TiTa (Cmmm); MACE-MPA-0 (machine-learned potential); average volume per atom: 17.5 Å³ per atom
TiTa3Nb2N6 (titanium tantalum niobium nitride) (Pm, monoclinic), neutral Ta vacancy defect (site 3 of 3), 24-atom cell; r²SCAN+rVV10 (remark: doubtful: the average over energy may be far from the value at the Fermi level itself, and can even change the other way); DOS near EF (about ±0.4 eV): 0.249 states/eV per atom
alpha-quartz silicon dioxide (P3_221, trigonal), (0001) facet, 9.1 Å film; PBEsol; ionization energy: 8.40 eV [experimental value: SiO2 (amorphous): ionisation energy = 9.4 eV]
AuZr2 (I4/mmm), (001) surface, 17.1 Å film; PBE; workfunction: 4.08 eV
Mo1 O6 S3 W2 (Cmmm, orthorhombic); PBEsol; DOS near EF (about ±0.4 eV): 0.313 states/eV per atom
ZrFePdSi2 (I-4m2); PBE; DOS near EF (about ±0.4 eV): 0.616 states/eV per atom
Mg2Sn, (111) film, about 12 Å thick; r2SCAN; conduction band minimum below the vacuum level: 3.01 eV
Sc3In2N5 (Immm), (010) surface, 6.8 Å film; PBEsol; ionization energy: 4.03 eV
zirconium(IV) sulfide (P6_3mc, hexagonal), 2D slab, 1 layer; HSE06@PBE; calculated bandgap energy: 2.10 eV [experimental value: bulk ZrS2 (1T, P-3m1): band gap = 1.7 eV]
Al2 N1 P1 (R3m, rhombohedral), (11-20) facet, 10.3 Å film; PBE; calculated smallest valence-to-conduction band gap at the same k-point: 0.786 eV
M-type LuTaO4 (C2/c), (010) surface, 10.9 Å film; PBE; specific surface energy: 1.30 J m-2
Ga4 In2 S5 Se1 (Cm, monoclinic), 2D slab, 2 layers; r²SCAN+D3(BJ); cleavage energy Ecl: 0.28 J m-2
HfZrS4 (hafnium zirconium sulfide) (C2/m, monoclinic), 2D slab, 2 layers; PBE+D3(BJ) (remark: doubtful); conduction-band effective mass: 0.49 m₀
HfTiO4 (P2/c), (010) surface, 11.2 Å film; PBE; specific surface energy: 0.87 J m-2
Pt-Ag-Cu compound Pt2AgCu3 (Amm2, orthorhombic), (010) facet, 3.7 Å film; r2SCAN; workfunction: 4.62 eV
Ga3AlP4 (gallium aluminum phosphide) (Pmm2, orthorhombic), neutral Al-on-P antisite (next to 4 Ga), 32-atom cell, from the pure elements; PBEsol; formation energy E_f: 3.25 eV